Computed values

According to r2SCAN+rVV10, orthorhombic Hg$_2$CdSeS$_2$ [No. 44] has a magnetic moment per atom of 0.00 μ_B/atom.

According to r2SCAN+U, CaLaCrMoO6 [Pc] has a max. atomic moment of 2.34 μ_B, a magnetisation μ$_{0M}$ of 0.10 T and an energy of the lowest non-ferromagnetic order relative to the ferromagnetic state of -63 meV per magnetic atom.

According to r²SCAN, tetragonal Co$_{11}$Ga$_{24}$Al [No. 139] (remark: the magnetic order is undecided) has a max. atomic moment of 0.52 μ_B, a magnetisation μ$_{0M}$ of 0.07 T and an unsigned degree of spin polarisation at E$_F$ of 2 %.

As measured, TbTaO4 (C2/c) has a band gap of 4.0 eV (optical transmittance). According to r2SCAN+rVV10, M'-type terbium tantalate (non-spin-polarized) (remark: 4f levels left out) has a calculated energy band gap of 4.55 eV.

At the r²SCAN level, a monoclinic La$_2$MgRu$_2$(11$\bar{1}$) slab [No. 15] shows a surface formation energy of 0.99 J m⁻².

According to RPBE, a monoclinic Pd$_5$B(021) slab [No. 14] has a surface formation energy of 1.21 J m⁻².

According to r²SCAN, tetragonal MnBe$_2$Si [No. 119] has an elongation of the Wulff shape of 1.07, a Wulff shape flatness of 1, an area-weighted mean surface energy from the Wulff construction of 2.083 J m⁻², a 5 nm particle formation energy of -0.076 eV/atom and a Wulff shape sphericity Ψ of 0.92.

According to the study of adsorption in HSE06 (starting from r2SCAN's structures), the (11-1) surface of CuSn2Sb3 [Cc] (remark: at this coverage) has an adsorption energy E$_{ads}$ of H at the HSE06 level of -0.01 eV.

According to HSE, Cu2ZnSiTeSe3 [P1] has a calculated energy band gap of 1.79 eV.

According to r²SCAN, an orthorhombic Hf$_2$Ni$_2$Si$_3$(010) slab [No. 63] (non-spin-polarized) has a work function φ of 4.37 eV.

According to r²SCAN, the point defect $\mathrm{N_{i}}$ in orthorhombic Ti$_4$GeN$_2$ [No. 63] has a binding energy of an extra nitrogen atom to the host lattice of -0.04 eV, a ΔV on adding one N atom of 9.5 Å^3 and a change in the cell's net magnetic moment due to a single nitrogen interstitial of 0.00 μ_B.

At the r²SCAN level, orthorhombic LuGaO$_3$ shows a shear modulus G of 96 GPa and a Young's modulus of 250 GPa.

According to r²SCAN, a tetragonal PrGa$_2$Al$_2$(112) slab [No. 139] has a work function φ of 3.99 eV.

According to r2SCAN+U, cubic TiV$_2$O$_7$ [No. 205] has a volume per atom of 15.8 Å³/atom.

Experimentally, Sr2CrO4 (Pna21) has a volume of 14.80 Å³/atom (diffraction). At the r2SCAN+U level, Sr2CrO4 [I4/mmm] shows a volume per atom of 13.0 Å³/atom.

According to GGA-PBEsol, a L21 Ni$_2$HfAl(211) slab (non-spin-polarized) has a surface formation energy of 2.30 J m⁻².

According to HSE, rhombohedral Li$_4$Hf$_3$S$_8$ [No. 166] has a calculated E$_g$^dir of 2.13 eV.

At the r2SCAN+U level, Cu16Cd7CrO32 [I-4] (remark: the magnetic order is undecided) shows a max. atomic moment of 2.48 μ_B, a magnetisation μ$_{0M}$ of 0.07 T, an unsigned degree of spin polarisation at E$_F$ of 44 % and an energy of the lowest non-ferromagnetic order relative to the ferromagnetic state of -6 meV per magnetic atom.

At the r²SCAN level, a neutral Zn vacancy in Na2Ag2Zn15 [R-3m] shows a change in total supercell magnetisation on introducing a vacancy of 0.00 μ_B.

At the HSE level, rhombohedral Ba$_2$BN$_2$Br [No. 166] shows a calculated E$_g$^dir of 4.06 eV and a bandgap calculated with spin–orbit coupling (SOC) of 3.33 eV.

According to r2SCAN+rVV10, the (11-22) surface of 8H-ZnS [P63mc] has a surface formation energy of 0.88 J m⁻².

According to a fit to the RPA's screening (on r2SCAN's bands), olivine-type Mg$_2$GeS$_4$ has an inverse screening length of 1.25 Å⁻¹.

According to r2SCAN+rVV10, the (10-1) surface of Tl2BiSbTe4 [P2/m] has a surface formation energy of 0.34 J m⁻².

At the r2SCAN+rVV10 level, LuCrB4 [Cmmm] (no spin) shows a ΔE$_f$ of -0.71 eV/atom.

According to r²SCAN, CaNb15N16 [Fmm2] has a shear modulus G of 194 GPa and a Young's modulus of 482 GPa.

At the the study of a defect in HSE06 (with r2SCAN+rVV10's lattice and size correction) level, Te vacancy in HgBeTe2 [I-42d] shows a donor ionisation energy E$_C$ − E$_D$ calculated with HSE06 of 1.30 eV, a HSE06 acceptor ionisation energy of the defect, measured from the top of the valence band of 1.09 eV and a deepest defect level from the nearest band edge (HSE06) of 0.82 eV.

According to r²SCAN, monoclinic ScZr$_4$N [No. 15] has a ΔE$_f$ of -0.67 eV/atom.

According to r²SCAN, Nb2MoO8 [P1] has a ΔE$_f$ of -2.58 eV/atom.

According to r²SCAN, rhombohedral Hf$_2$C [No. 166] has a shear modulus G of 57 GPa and a Young's modulus of 150 GPa.

According to r2SCAN+rVV10, against HSE06's band edges, Sb on Te's site in TaTeCl9 [C2/c] has a depth of the defect's deepest level from the nearer band edge of 1.66 eV and an E$_A$ − E$_V$ of the dopant of 2.07 eV.

At the HSE level, Sr7Zr8Sn(BO3)16 [R-3] (window: 50 80) shows a HSE06 frequency of the strongest IR mode between 50 and 80 cm⁻¹ of 52 cm-1, a HSE06 band strength of the strongest infrared absorption between 50 and 80 cm⁻¹ of 224 km/mol per formula unit, a volume-normalized sum of IR mode intensities from 50 to 80 cm⁻¹ calculated with HSE06 of 0.23 km/mol per Å³, an IR intensity ratio I$_{peak}$/ΣI (strongest line within 50–80 cm⁻¹ over all lines in the full spectrum, HSE06) of 0.00 % and a highest zone-centre vibrational wavenumber from HSE06, excluding the LO shift of 1394 cm-1.

At the r²SCAN level, hexagonal NiPdAs [No. 189] shows a volume per atom of 13.8 Å³/atom.